Computed values

Be3ZnSe4 (P-43m) was studied in mTASK, where its computed Eg^dir equals 4.432 eV.
FrAgF5 (C2/m) (+1% biaxial strain in the (010) plane) was studied in PET-MAD-S 1.6 (machine-learned potential), where its frequency of the lowest Γ-point optical mode (negative values denote imaginary frequencies) equals -117.8 cm-1.
Ge2Si3C3 (Pm) was studied in PET-OMat-S (machine-learned potential), where its V/N equals 13.3 Å³ per atom.
BaZrF6 (Fm-3m) (on the lattice of SrZrF6) was studied in TASK, where its computed Eg^dir equals 9.041 eV.
Within SevenNet-0 (machine-learned potential), θ-Al2O3 (C2/m) is found to have a V/N of 9.6 Å³ per atom. In the lab, it shows a volume of 9.37 Å³/atom (diffraction).
Within LDA, wurtzite BAs (P63mc) is found to have a computed band-gap energy of 1.30 eV. In experiments on BAs (cubic (zinc blende), F-43m), the band gap is 1.82 eV (single crystal, 300 K, UV-visible absorption).
Within optB86b-vdW, Zr2HfNbSe8 (C2/m) (+1% biaxial strain in the (100) plane) is found to have a DOS within ~0.4 eV of EF of 0.364 states/eV per atom.
Ca2SrCl6 (P-62m) was studied in r2SCAN+SOC, where its V/N equals 23.8 Å³ per atom.
Al5AsSb4 (R3m) was studied in HSEsol (remark: without LO-TO splitting), where its highest optical phonon frequency at Γ equals 368 cm-1.
Within PBEsol, Cs2Cu2Cl2IBr (Amm2) (+4.5% uniaxial strain along [001]) is found to have an energy relative to the unstrained structure of 2.825 meV per atom and a uniaxial stress (+ tensile, − compressive) of 0.656 GPa.
RuCoNiAl3 (P4mm) (-2% biaxial strain in the (110) plane) was studied in LAK, where its computed band-gap energy equals 0.00 eV.
LiFeF6 (R-3) was studied in PET-OMat-S (machine-learned potential), where its elastic stiffness coefficient c44 equals 17.23 GPa, its ν (Hill average) equals 0.199, its vL (polycrystal) equals 3.845 km/s, its transverse wave speed cT in a polycrystalline solid equals 2.358 km/s and its Debye characteristic temperature from elastic data equals 334.9 K.